arsenic triselenide (#18) | r²SCAN+D4 | magnetic moment: 0.00 μB per atom
ErScNi (#6) | BEEF-vdW | crystallographic density Dx: 7.19 g cm⁻³ | density of states at the Fermi energy: 1.10 per eV per atom
vanadium diboride (#12) | DFT-r2SCAN | E_f: -0.70 eV atom⁻¹ [experimental value: VB2 (P6/mmm): formation enthalpy = -203.8 kJ/mol, or -0.7041 eV/atom (298.15 K)]
La2Zn4ThO4S5 (P-4m2) | DFT-r2SCAN | crystallographic density Dx: 5.55 g cm⁻³ | cohesive energy Ec: 5.18 eV atom⁻¹
cesium tetragermanate (#176) | DFT-r2SCAN | magnetic moment: 0.00 μB per atom
Co8Pt16BP3 (#123) | DFT-r2SCAN | crystallographic density Dx: 15.61 g cm⁻³ | formation energy ΔEcp relative to the most competing phases: 37 meV/atom | cohesive energy Ec: 5.42 eV atom⁻¹ | density of states at the Fermi energy: 0.44 per eV per atom
RaSi2O5 (#62) | DFT-HSE06 | calculated direct gap Eg^dir: 6.45 eV | calculated energy gap including spin-orbit interaction: 6.27 eV | crystallographic density Dx: 4.71 g cm⁻³ | formation energy ΔEcp relative to the most competing phases: -7 meV/atom
Ag2SnTe2Se (#36) | DFT-HSE06 | calculated direct gap Eg^dir: 0.53 eV | calculated energy gap including spin-orbit interaction: 0.36 eV
Nb10S16F3 (#160) | r²SCAN+rVV10 | average volume per atom: 19.1 A^3/atom
CoSb2 (P21/c), (102) surface | DFT-r2SCAN | workfunction: 4.62 eV
Pd3Bi (#51) | DFT-r2SCAN | shear modulus of elasticity: 30 GPa | E: 83 GPa
Y2BiO2(1 0 2) (#139) | DFT-r2SCAN | surface energy σ: 0.86 J/m2
Li2La8Si6O24(O2) (#143) | DFT-r2SCAN | E_f: -3.33 eV atom⁻¹
Na2Li2Zn3S5 (#160), P atom occupying a S lattice site | DFT-r2SCAN | room-temperature spectral width of the acceptor emission: 0.39 eV
fluorite-type purple plague, spin-paired calculation | DFT-r2SCAN | average volume per atom: 18.1 A^3/atom [experimental value: AuAl2 (Fm-3m): volume = 18.00 Å³/atom (diffraction)]
ordered Ga0.5Al0.5Te (#187) | the study of doping limits (r²SCAN+rVV10, against HSE06's band edges) | lowest Fermi level attainable by p-type doping, referenced to the VBM: -0.78 eV
Sr7EuAg8(AsO4)8 (#8) | DFT-r2SCAN | calculated band gap: 0.00 eV
D019 WIr3 | DFT-r2SCAN | shear modulus of elasticity: 209 GPa | E: 531 GPa
Zn3TeSe2 (Cc) | DFT-HSE06 | calculated direct gap Eg^dir: 2.27 eV
Ag2TiAl (#99) | DFT-r2SCAN | bulk modulus: 113 GPa
RhTi3Se6 (#148) | DFT-r2SCAN | E_f: -1.11 eV atom⁻¹
Na3LiCd4Al4P8 (P1), start: r²SCAN | G0W0 from r²SCAN | minimum direct gap from r²SCAN-based G₀W₀: 2.50 eV | Eg,dir − Eg (G0W0 on r2SCAN): 0.00 eV
V2W4B2C5(10-11) (#187) | DFT-r2SCAN | surface energy σ: 3.28 J/m2
MgTa4C5 (#87) | DFT-r2SCAN | E_f: -0.54 eV atom⁻¹